Simulation summary

When In8AlAs9 (space group I-4m2) is calculated with r2SCAN+rVV10, the heat of formation is -0.38 eV atom⁻¹.
We ran DFT-r2SCAN on Be₂PN₃ (space group Cmc2₁) and found that its heat of formation is -1.16 eV atom⁻¹.
We ran DFT-r2SCAN on Ti16N17 (space group P-6m2) and found that its bulk modulus is 292 GPa.
We ran DFT-r2SCAN on AlSi₃C₃N (space group P3m1) and found that its heat of formation is -0.60 eV atom⁻¹.
We ran DFT-HSE06 on Mg₂RhAgSb₂ (space group I-42d) and found that its computed band gap is 0.00 eV.
When CsPt₃In₅Ga(001) surface (space group Pmmn) is calculated with r2SCAN+rVV10, the work function φ is 1.84 eV.
We ran DFT-r2SCAN on BiMgZnVO₆ (space group P2₁/m) and found that its bulk modulus is 91 GPa.
When K4Hg2PoSe (space group R-3m) is calculated with r2SCAN+rVV10, the total magnetic moment per atom is 0.00 μ_B/atom.
When SrCaHf2O6 (space group P42/nmc) is calculated with DFT-r2SCAN, the mass per unit volume is 7.30 g cm⁻³ and the E_coh is 7.01 eV atom⁻¹.
When the (011) surface of Cr2Ti2N5 (space group C2/m) is calculated with DFT-r2SCAN, the specific surface energy is 1.44 J/m².
When MgBeTe₂(114) surface (space group I-42d) is calculated with r2SCAN+rVV10, the specific surface energy is 0.65 J/m².
We ran G0W0 from r2SCAN on Cs₈Hf₂Zr₂Ti₁₁GeO₃₅Te (space group P1) (gap: G0W0) and found that its computed smallest direct gap from G₀W₀, neglecting the electron–hole interaction is 4.55 eV.
When PSeBr (space group P21/c) is calculated with r2SCAN+rVV10, the computed E_g^dir is 2.07 eV.
We ran DFT-PBEsol on Ti₃C (space group R-3m) and found that its bulk modulus is 136 GPa.
When HgBe₃Te₄ (space group I-42m) is calculated with r2SCAN+rVV10, the mass per unit volume is 6.12 g cm⁻³, the ΔE vs. competing phases is 31 meV per atom and the E_coh is 3.16 eV atom⁻¹.
When Sc₂ZrInP₂S₂ (space group R-3m) is calculated with DFT-r2SCAN, the volume per atom is 20.6 Å³ per atom.
We ran DFT-PBEsol on Y₆Hf₁₂Ga₄N₉ (space group C2/m) and found that its total magnetic moment per atom is 0.00 μ_B/atom.
We ran DFT-r2SCAN on LaScS3 (space group Pnma) and found that its computed band gap is 0.54 eV.
When Cu₂Cd₃Ge₂S₈ (space group P-4) is calculated with DFT-r2SCAN, the mass per unit volume is 4.37 g cm⁻³, the ΔE vs. competing phases is 55 meV per atom and the E_coh is 3.33 eV atom⁻¹.
When TeO₃ (space group Fd-3m) is calculated with DFT-r2SCAN, the total magnetic moment per atom is 0.00 μ_B/atom.
We ran r2SCAN+U on SrBi₂O₄ (space group C2/m) and found that its mass per unit volume is 7.11 g cm⁻³ and its ΔE vs. competing phases is -27 meV per atom. Measurements on it find a density of 7.392 g/cm³ (from XRD lattice parameters).
We ran learned potential, on a structure that it relaxed and DFT didn't on TiTa₃C₄(100) surface (space group Pm-3m) (slab: large) and found that its hydrogen adsorption energy predicted by a machine-learning interatomic potential on a structure optimised by the potential rather than by DFT is 0.30 eV.
We ran DFT-r2SCAN on RuOsP (space group Pnma) and found that its heat of formation is -0.18 eV atom⁻¹.
When Sr3Al2Hf2SiO12 (space group I41/acd) is calculated with DFT-HSE06, the computed E_g^dir is 5.81 eV, the mass per unit volume is 5.77 g cm⁻³ and the ΔE vs. competing phases is 24 meV per atom.
We ran DFT-PBEsol on Pd₃Te₂ (space group R32) and found that its G is 34 GPa and its Young's modulus E is 92 GPa.
We ran DFT-r2SCAN on CuOsO4 (space group I41md) (remark: the magnetic order is undecided) and found that its total magnetic moment per atom is 0.01 μ_B/atom.
When SrY₈Si₉ (space group Cmcm) is calculated with DFT (LDA), the heat of formation is -0.89 eV atom⁻¹.
When Hg(111) surface (space group Fm-3m) is calculated with r2SCAN+rVV10, the specific surface energy is 0.44 J/m².
When Ti₈Ru₁₃Ge₇ (space group P-1) is calculated with DFT-r2SCAN, the total magnetic moment per atom is 0.00 μ_B/atom.
We ran DFT-HSE06 on MgAl₄As₄Te (space group Pmn2₁) and found that its computed E_g^dir is 1.97 eV and its bandgap calculated with spin–orbit coupling (SOC) is 1.86 eV.
We ran r2SCAN+U on Mn₂O₃ (space group P-31c) and found that its volume per atom is 10.3 Å³ per atom. Experiment gives Mn2O3 (Ia-3) a volume of 10.43 Å³/atom (diffraction).
We ran DFT-r2SCAN on InHf2GeTe2 (space group P63/mmc) and found that its bulk modulus is 54 GPa.